Simulation summary

chalcopyrite CuBSe2 (space group I-42d), at 6 GPa by HSE => calculated band gap 2.2 eV
Co2Ni2Cu3 (space group Imm2), at 4 GPa by r²SCAN => calculated band gap 0.0 eV
monoclinic TaBiBa<sub>2</sub>O<sub>6</sub>, +0.75% axial strain in the [001] direction by evGW0@PBEsol => calculated band gap 3.6 eV [experiment: TaBiBa2O6 (R-3): band gap = 3.2 eV (film, 40 nm, optical absorption)]
C3H12GaN (space group R3m), at 6 GPa by LDA => calculated band gap 4.7 eV
MnBa<sub>2</sub>SO<sub>6</sub> (space group P4/mmm) by HSE (remark: not the ground state) => calculated band gap 0.0 eV
CuBS<sub>2</sub> (space group P2<sub>1</sub>), +1.5% axial strain in the [001] direction by HSE => calculated band gap 2.2 eV [experiment: unstrained CuBS2 (I-42d): band gap = 3.61 eV (powder, UV-Vis diffuse reflectance)]
B1 YN, +3.38% [001]/[110] shear strain by DSH => calculated band gap 1.1 eV [experiment: unstrained YN (Fm-3m): band gap = 1.5 eV]
Pt6InSb (space group P4/mmm), on the lattice of Ni6InSb by r²SCAN => calculated band gap 0.0 eV
Ga<sub>3</sub>MoZr<sub>4</sub> (space group I4/mcm), at 4 GPa by GGA-PBEsol => calculated band gap 0.0 eV
layered perovskite Ta<sub>2</sub>SrK<sub>2</sub>O<sub>7</sub>, -3% axial strain in the [110] direction by DD-RSH-CAM => calculated band gap 5.2 eV [experiment: Ta2SrK2O7 (I4/mmm): optical gap = 3.8 eV (roughly, at an unstated temperature, by diffuse reflectance, on a powder)]
AlGa<sub>4</sub>BN<sub>4</sub>Sb<sub>2</sub> (space group Cm) by HSEsol => calculated band gap 0.0 eV
Ga<sub>12</sub>AuPtSr<sub>2</sub> (space group I4/mmm), (100) biaxial strain, ε = +1% by HSE => calculated band gap 0.0 eV
CoMoB<sub>2</sub> (space group Pnma) by r²SCAN => calculated band gap 0.0 eV
Sb<sub>2</sub>Te<sub>3</sub> (space group P-3m1), +1% axial strain in the [1-100] direction by LDA => calculated band gap 0.2 eV [experiment: unstrained Sb2Te3 (layered quintuple-layer structure, R-3m): band gap = 0.2 eV (scanning tunneling spectroscopy)]
SnCd<sub>5</sub>S<sub>5</sub>Te (space group P3m1) by GGA-PBEsol => calculated band gap 0.0 eV
YRbO<sub>2</sub> (space group R-3m), +3.38% [11-20]/[1-100] shear strain by GGA-PBEsol => calculated band gap 3.5 eV
Zr<sub>2</sub>C (space group P-3m1) by MS1 => calculated band gap 0.0 eV
IrCo<sub>2</sub>TiSi<sub>5</sub> (space group P3m1), (0001) biaxial strain, ε = +0.5% by MS-PBEl => calculated band gap 0.0 eV
ZnCu<sub>2</sub>GeS<sub>4</sub> (space group Ama2), (001) biaxial strain, ε = -2% by HSE (remark: doubtful: the cell may not be fully relaxed) => calculated band gap 1.5 eV [experiment: unstrained ZnCu2GeS4 (orthorhombic, Pmn21): band gap = 2.1 eV]
WNb<sub>2</sub>TaS<sub>8</sub> (space group P-6m2) by HSE => calculated band gap 0.0 eV
AuAsTe (space group C2/c) by r²SCAN+SOC => calculated band gap 0.7 eV
hexagonal WC (space group P-6m2), -3% axial strain in the [11-20] direction by HSE12s => calculated band gap 0.0 eV [experiment: unstrained WC (P-6m2): band gap = 0 eV (a metal, no gap)]
Sn<sub>3</sub>ZrSe<sub>8</sub> (space group Cm) by LDA => calculated band gap 0.0 eV
tetragonal CoRh<sub>2</sub>Sb by PBEsol+DMFT => calculated band gap 0.0 eV
Al<sub>3</sub>Ga<sub>5</sub>TeSe<sub>7</sub> (space group P3m1) by LC-ωPBE => calculated band gap 5.5 eV
Ti<sub>2</sub>WSi<sub>2</sub>C<sub>5</sub> (space group R3m) by SCAN => calculated band gap 0.0 eV
Mn (space group P6<sub>3</sub>/mmc), at 10 GPa by TASK => calculated band gap 0.0 eV [experiment: Mn (phase not stated) at ambient pressure: band gap = 0 eV (a metal, no gap)]
In<sub>3</sub>P<sub>2</sub>Sb (space group I4/mmm) by HISS => calculated band gap 0.0 eV
MgGeO<sub>3</sub> (space group P4mm) by HSE => calculated band gap 3.4 eV [experiment: MgGeO3 (Pbca): optical gap = 5.68 eV (polycrystal, 295 K, diffuse reflectance)]
RhZnTe (space group F-43m), (110) biaxial strain, ε = -1.2% by GGA-PBEsol => calculated band gap 0.0 eV
KGaBr6 (space group P1), -3% uniaxial strain along [001] by HSE => calculated band gap 3.4 eV
AlHfGe (space group Cmcm), (001)-plane biaxial strain: +1.5%, cell clamped out of plane by LDA (VWN) => calculated band gap 0.0 eV